Calculated properties

SrPbCrNbO6 (F-43m) / DFT-PBEsol / E_f: -2.39 eV/atom
SrLi4Se2I2 (P4/mmm) / LDA (VWN) / calculated Eg^dir: 1.923 eV
Zr5CN4 (I4/m) / revTPSS / N(EF): 0.264 states/eV per atom
CuAl (R-3m) / revTPSS / density of states within about 0.2 eV of the Fermi energy: 0.305 states/eV per atom / average band velocity magnitude at EF: 9.527 10⁵ m/s
ZnMg2O3 (P-6m2), -1.2% axial strain in the [1-100] direction / DFT-PBEsol / mean atomic volume: 11.2 Å³/atom
ScLaO3 (P3m1) / DFT-r2SCAN / calculated band gap Eg: 3.91 eV [observed: ScLaO3 (Pnma): band gap = 6.0 eV (onset of optical conductivity)]
Ir3Nb4P8 (P-4m2) / PET-OMat-S (machine-learned potential) (remark: without LO-TO splitting) / maximum zone-center phonon frequency (no LO-TO splitting): 370 cm⁻¹
AlGa6InN8 (Pm), under biaxial strain of -1% in the (010) plane / DFT-PBEsol / maximum distance from In to its first-shell neighbors: 2.127 Å / strain perpendicular to the (010) plane: 0.710 %
In3P2Sb (I-4m2) / WC (remark: without LO-TO splitting) / maximum zone-center phonon frequency (no LO-TO splitting): 302 cm⁻¹ [observed: In3P2Sb (alloy, F-43m): highest zone-centre phonon = 295 cm⁻¹ (film, room-temperature Raman scattering)]
AlAsO4 (I-4) / DFT-PBEsol / mean atomic volume: 16.5 Å³/atom [observed: AlAsO4 (P3121): volume = 13.66 Å³/atom (diffraction)]
scheelite-type TcRbO4 / SevenNet-0 (machine-learned potential) / mean atomic volume: 20.0 Å³/atom [observed: volume = 18.70 Å³/atom (diffraction)]
GaIn3As2Sb2 (P3m1) / SevenNet-0 (machine-learned potential) / K0: 38 GPa
CdZn4S5 (R3m) / DFT-r2SCAN / mean atomic volume: 20.7 Å³/atom
CdCl2-type CoCl2 (R-3m), +1.6% uniaxial deformation along [11-20], cell otherwise fixed / vdW-DF-cx / lowest zone-center optical phonon frequency (negative if imaginary): 160.3 cm⁻¹
ilmenite CdSnO3 (R-3), +1.5% biaxial strain in the (11-20) plane / DFT-PBEsol / lattice parameter c: 15.22 Å / mass per unit volume: 6.984 g/cm³ / mean nearest-neighbour distance: 2.099 Å / shortest Cd–X distance (X in the first shell): 2.231 Å / maximum distance from Cd to its first-shell neighbors: 2.504 Å / strain perpendicular to the (11-20) plane: -1.354 % [observed: unstrained CdSnO3 (ilmenite, R-3): a = 5.454, c = 14.968 Å; unstrained CdSnO3 (perovskite type, Pnma): density = 7.615 g/cm³ (X-ray cell volume)]
Hg2Zn6S7Se (P3m1) / SevenNet-0 (machine-learned potential) / C44: 20.01 GPa
BiAsTe (P3m1) / vdW-DF-cx / mean atomic volume: 30.0 Å³/atom
K3LiGe4 (Pnma) / PBE+D3(BJ) (remark: doubtful) / harmonic mean of the directional hole effective masses: 0.720 mₑ
W3Ge2Si4 (Fmm2), -1.2% axial strain in the [010] direction / DFT-PBEsol / density of states within about 0.2 eV of the Fermi energy: 0.130 states/eV per atom / strain energy: 2.954 meV per atom / longitudinal stress in uniaxial tension (+) or compression (−): -5.651 GPa
Pd (Fm-3m) / MACE-MPA-0 (machine-learned potential) / G_VRH: 46.29 GPa / E_Hill: 125.1 GPa / C11: 170.7 GPa / C12: 125.5 GPa / C44: 74.49 GPa / Poisson's ratio (Hill): 0.352 [observed: shear modulus = 43 GPa (polycrystal, 298 K, coarse-grained, ultrasonic), Young's modulus = 124 GPa (298 K), C11 = 227.1 GPa (single crystal, 300 K), C12 = 175.2 GPa (280 K), C44 = 71.37 GPa (single crystal, 293 K, ultrasonic), Poisson's ratio = 0.39 (fcc, 298 K, annealed)]
MnCo3Fe4 (Cmmm) / DFT-PBEsol / magnetic moment: 2.20 Bohr magnetons per atom
In3AlN4 (R3m) / DFT-PBEsol / a: 3.415 Å / lattice parameter c: 33.77 Å / mass per unit volume: 6.244 g/cm³ / mean nearest-neighbour distance: 2.051 Å
CuIr (P-6m2) / SevenNet-0 (machine-learned potential) (remark: without LO-TO splitting) / maximum zone-center phonon frequency (no LO-TO splitting): 214 cm⁻¹
FeI2, 2D sheet / HSE03 (remark: doubtful: the run may have ended in a false, metastable or unconverged electronic or spin state) / calculated band gap Eg: 0.00 eV
Mo2WN3 (C2/m), applied [100]–[010] shear of +5.4% / PET-MAD-S 1.6 (machine-learned potential) / strain energy: 20.19 meV per atom / σ_shear: 12.32 GPa
Re2S3Se, 2D sheet, with the lattice vectors of W2S3Se / rSCAN (remark: doubtful) / WF: 5.08 eV
alpha-Ga2O3, under biaxial strain of -1.5% in the (0001) plane / GFN1-xTB (tight binding) / mean atomic volume: 10.2 Å³/atom [observed: unstrained Ga2O3 (C2/m): volume = 10.44 Å³/atom (273 K, diffraction)]
CsCoCl3 (P63/mmc), at 1 GPa / DFT-PBEsol / magnetic moment: 0.60 Bohr magnetons per atom
Mo2Zr3HfN6 (P-3m1), under biaxial strain of -1% in the (11-20) plane / PET-MAD-S 1.6 (machine-learned potential) / strain energy: 3.924 meV per atom / mean in-plane stress σ∥ (positive = tensile): -5.337 GPa
Sn2Ge2SSe3 (Pm), -3% biaxial strain in the (001) plane, other dimensions held / r²SCAN+rVV10 (remark: doubtful: the gap is so narrow that the bands may be crossed or inverted) / calculated Eg^dir: 0.728 eV
YSbTe4 (P-6m2), at 1.5 GPa / revTPSS / density of states within about 0.2 eV of the Fermi energy: 0.554 states/eV per atom
Ni6Pt3Fe2Mn (Pmm2), applied [001]–[100] shear of +3% / DFT-PBE / calculated band gap Eg: 0.00 eV